Formula & Space group & Case & Functional & Remark & Result & measured \\
\hline
intermetallic HoFe3Cu2 & P6/mmm, no. 191 & - & MACE-MPA-0 (machine-learned potential) & without LO-TO splitting & highest phonon wavenumber at q = 0 (without LO–TO splitting) 249 cm-1 & - \\
SnAu2SbBi2 & Cm & at 1 GPa & DFT-PBEsol & - & unit-cell edge length a 7.903 Å; unit-cell parameter b 4.590 Å; length of lattice vector c 9.208 Å; mass density 10.99 g/cm^3; mean NN distance 2.840 Å; minimum first-shell coordination distance d$_{min}$ of Sn 2.790 Å & - \\
monoclinic In$_{2}$HfSe$_{3}$ & No. 11 & - & rev-vdW-DF2 & doubtful: the gap is so narrow that the bands may be crossed or inverted & calculated minimum direct band gap 0.083 eV & - \\
TlAsP2Te6 & P21 & - & DFT-PBEsol & doubtful & effective mass of electrons 0.43 mₑ & - \\
monoclinic C$_{12}$H$_{20}$CoN$_{2}$O$_{12}$ & No. 12 & pressurized to 0.5 GPa & r2SCAN+rVV10 & doubtful: it relaxed to a cell whose proportions differ from the given one's by over 8%; without LO-TO splitting & highest phonon wavenumber at q = 0 (without LO–TO splitting) 3530 cm-1 & - \\
D022-type trinickel aluminide & - & - & DFT-HSE06 & - & bulk modulus K 193 GPa & Ni3Al (L1_2, Pm-3m): bulk modulus 179.3 GPa \\
trigonal VTi$_{3}$S$_{4}$Te$_{4}$ & No. 156 & - & r2SCAN+rVV10 & - & mass density 4.924 g/cm^3; mean NN distance 2.550 Å; unit-cell edge length a 3.556 Å; length of lattice vector c 25.66 Å; average distance from the Ti site to its 6 nearest neighbors 2.545 Å & - \\
rutile molybdenum dioxide & - & biaxially strained by -0.75% in the (110) plane & DFT-PBEsol & - & average volume per atom 11.1 Å³ per atom & unstrained MoO2 (P42/mnm): volume 11.02 Å³/atom (diffraction) \\